Crystal, Symmetry, Case, lab value, Theory, Remark, Result
TiPdAu, "I4mm, #107", -, -, SevenNet-l3i5 (machine-learned potential), -, lowest optical-branch frequency at the BZ center (negative for an imaginary mode) 121.2 cm^-1
BeHg4Se3S2, "Imm2, #44", under an applied pressure of 2 GPa, -, SG4, -, cell volume per atom 24.0 Å³ per atom
CsB3S5, "P1, #1", +3% strain applied along the [100] axis, -, HSE06, -, cell parameter a 5.653 Å; unit-cell parameter b 6.079 Å; lattice constant c 7.040 Å; ρ_calc 2.461 g/cm^3; mean nearest-neighbor separation 2.014 Å; shortest Cs–X distance (X in the first shell) 3.569 Å
RbScTe2, "P63/mmc, #194", -, -, PBEsol, -, elastic modulus C13 20.34 GPa; elastic modulus C33 59.56 GPa; elastic modulus C44 20.87 GPa; Poisson's ratio (Voigt–Reuss–Hill average) 0.257; v_L (polycrystal) 3.441 km s⁻¹; polycrystalline transverse sound velocity 1.967 km s⁻¹
V2Ga, "Cmcm, #63", -, -, r2SCAN, -, cell volume per atom 13.6 Å³ per atom
USn, R-3m, -, -, HSE06, doubtful: it relaxed to a cell whose proportions differ from the given one's by over 8%, computed E_g 0.00 eV
Ni4AgPdSn8, "C2/m, #12", -, -, PBEsol, -, N(E) within ~0.4 eV of E_F 0.365 states/eV per atom
Na3AuS2, "R32, #155", -, Na3AuS2 (R-3c): volume = 23.31 Å³/atom (diffraction), PBEsol, -, cell volume per atom 29.4 Å³ per atom
LaPtAlGe, "Cmcm, #63", +1% strain applied along the [010] axis, -, r2SCAN, -, cell volume per atom 21.1 Å³ per atom
Pb6ZnSTe6, "R3m, #160", -, -, PET-OMAD-S (machine-learned potential), -, cell volume per atom 30.6 Å³ per atom
La3Ni2N6, "I4/mmm, #139", under an applied pressure of 6 GPa, -, r2SCAN, -, volumetric strain -3.357 %
NaGaSbH, "P63mc, #186", -, -, WC, doubtful: it includes the strain energy of another functional's geometry, E_form -0.24 eV atom⁻¹
D019 Fe3Ge, -, -, "a = 5.174, c = 4.222 Å (DO19 (Ni3Sn type), powder, X-ray diffraction)", r2SCAN, -, cell parameter a 5.175 Å; lattice constant c 4.230 Å; ρ_calc 8.130 g/cm^3; mean nearest-neighbor separation 2.519 Å
Ta3W2Mo3, Pmmm, -1% biaxial strain in the (001) plane, -, r2SCAN, -, reflectivity at 589 nm 54.47 %; n at 589 nm 3.129; extinction coefficient at 589 nm 3.231; n at 193 nm 1.476; extinction coefficient at 193 nm 3.500
Au9In4, "P-43m, #215", under biaxial strain of +3% in the (001) plane, -, PET-OMat-S (machine-learned potential), -, E_strain 4.122 meV per atom; average in-plane stress (tensile positive) 1.123 GPa
InBi2Se4, "Pbam, #55", -, -, AM05, doubtful: it includes the strain energy of another functional's geometry, E_form -0.35 eV atom⁻¹